When monoclinic LaYTa₂O₈ [C2] is calculated with DFT-PBEsol, the volume is 13 Å³ per atom.
We ran PET-OMat-S (machine-learned potential) on monoclinic NiCuSe₂S₂ [P2/m] and found that its volume is 18 Å³ per atom.
We ran rev-vdW-DF2 on monoclinic Be₂Br₃Cl [Cm] and found that its volume is 25 Å³ per atom.
We ran DFT-PBEsol on trigonal ZnSiN₂ [P3m1] and found that its volume is 10 Å³ per atom.
When tetragonal AlIn₄Ga₃N₈ [P4̄] is calculated with MACE-MPA-0 (machine-learned potential), the volume is 14 Å³ per atom.
We ran GFN1-xTB (tight binding) on InGaAl4As6 [C222] and found that its volume is 23 Å³ per atom.
We ran SevenNet-l3i5 (machine-learned potential) on tetragonal Sc₃In₂N₅ [I4/mmm] and found that its volume is 12 Å³ per atom.
When tetragonal LiLaGa₆ [P4/mmm] is calculated with PET-OMat-S (machine-learned potential), the volume is 20 Å³ per atom.
When cubic AlGa₃As₄ [Pm3̄m] is calculated with DFT (r2SCAN), the volume is 19 Å³ per atom.
We ran optB88-vdW on orthorhombic Na₂AuAs [Cmcm] and found that its volume is 23 Å³ per atom.
We ran DFT-PBEsol on geikielite (MgTiO₃) [R3̄] and found that its volume is 10 Å³ per atom. In experiments on MgTiO3 (R-3), the volume is 10.26 Å³/atom (diffraction).
We ran WC on Be3La2As4 [P-6m2] and found that its volume is 24 Å³ per atom.
We ran DFT-PBEsol on tetragonal Fe₂CoMn [P4/mmm] and found that its volume is 11 Å³ per atom.
We ran PET-MAD-S 1.6+D3(BJ) (machine-learned potential) on MoSSe [Pm] and found that its volume is 19 Å³ per atom.
When monoclinic WAs₂ [C2/m] is calculated with PET-OMat-S (machine-learned potential), the volume is 17 Å³ per atom.
We ran DFT (r2SCAN) on Si and found that its volume is 20 Å³ per atom. Experiment gives it a volume of 20.02 Å³/atom (298 K, diffraction).